CaCrCl<sub>5</sub> in #15; GGA-PBEsol; mass density 2.663 g/cm^3; average distance from each atom to its closest neighbor 2.366 Å; unit-cell parameter a 10.61 Å; unit-cell parameter b 7.615 Å; cell parameter along the c axis 9.044 Å; β (conventional cell) 113.2 °
beta-Y2Si2O7 in C2/m; GGA-PBE; mass density 3.919 g/cm^3; average distance from each atom to its closest neighbor 1.755 Å; unit-cell parameter a 6.917 Å; unit-cell parameter b 9.065 Å; cell parameter along the c axis 4.780 Å; β (conventional cell) 102.0 ° [measured: density 4.02 g/cm³ (β, theoretical (X-ray) density), a = 6.873, b = 8.97, c = 4.718 Å (298 K, on the paper's own axes)]
WVSn<sub>2</sub>S<sub>8</sub> in #12; GGA-PBEsol; mass density 4.650 g/cm^3; average distance from each atom to its closest neighbor 2.396 Å; unit-cell parameter a 12.29 Å; unit-cell parameter b 7.582 Å; cell parameter along the c axis 6.537 Å; β (conventional cell) 121.3 °
L12 Ag<sub>3</sub>Au in #221; LDA; mass density 13.37 g/cm^3; average distance from each atom to its closest neighbor 2.838 Å; unit-cell parameter a 4.013 Å; average of the 12 shortest interatomic distances from the Au site 2.838 Å
In<sub>2</sub>Ga<sub>2</sub>SbAs<sub>3</sub> in #6; GGA-PBEsol; mass density 5.544 g/cm^3; average distance from each atom to its closest neighbor 2.523 Å; unit-cell parameter a 6.935 Å; unit-cell parameter b 4.221 Å; cell parameter along the c axis 7.322 Å; β (conventional cell) 90.19 °
Mg2TlGa in F-43m; r²SCAN; mass density 5.934 g/cm^3; average distance from each atom to its closest neighbor 3.084 Å; unit-cell parameter a 7.122 Å; average of the 8 shortest interatomic distances from the Ga site 3.084 Å
InSbTe<sub>3</sub> in #160; PBE+D3(BJ); mass density 6.680 g/cm^3; average distance from each atom to its closest neighbor 2.985 Å; unit-cell parameter a 4.276 Å; cell parameter along the c axis 29.16 Å; Te-site bond distance averaged over the first neighbor shell 3.045 Å
CoAl2 in I4/mmm; GGA-PBEsol; mass density 4.238 g/cm^3; average distance from each atom to its closest neighbor 2.415 Å; unit-cell parameter a 3.966 Å; cell parameter along the c axis 11.25 Å; Al-site bond distance averaged over the first neighbor shell 2.684 Å
CrTiN<sub>2</sub> in #194; GGA-PBE; mass density 5.736 g/cm^3; average distance from each atom to its closest neighbor 2.084 Å; unit-cell parameter a 2.873 Å; cell parameter along the c axis 10.36 Å; average of the 6 shortest interatomic distances from the Ti site 2.147 Å
W2Hf2SeSTe6 in Pm, No. 6; rev-vdW-DF2; mass density 8.490 g/cm^3; average distance from each atom to its closest neighbor 2.672 Å; unit-cell parameter a 6.238 Å; unit-cell parameter b 3.589 Å; cell parameter along the c axis 14.00 Å; β (conventional cell) 91.82 °
ZnSnSb<sub>2</sub> in #115; GGA-PBE; mass density 5.432 g/cm^3; average distance from each atom to its closest neighbor 2.722 Å; unit-cell parameter a 4.542 Å; cell parameter along the c axis 6.336 Å; average of the 4 shortest interatomic distances from the Sb site 2.773 Å [measured: ZnSnSb2 (sphalerite, F-43m): density 5.67 g/cm³]
Al<sub>6</sub>S<sub>7</sub> in #11; GGA-PBE; mass density 2.650 g/cm^3; average distance from each atom to its closest neighbor 2.402 Å; unit-cell parameter a 8.447 Å; unit-cell parameter b 3.601 Å; cell parameter along the c axis 16.20 Å; β (conventional cell) 100.7 °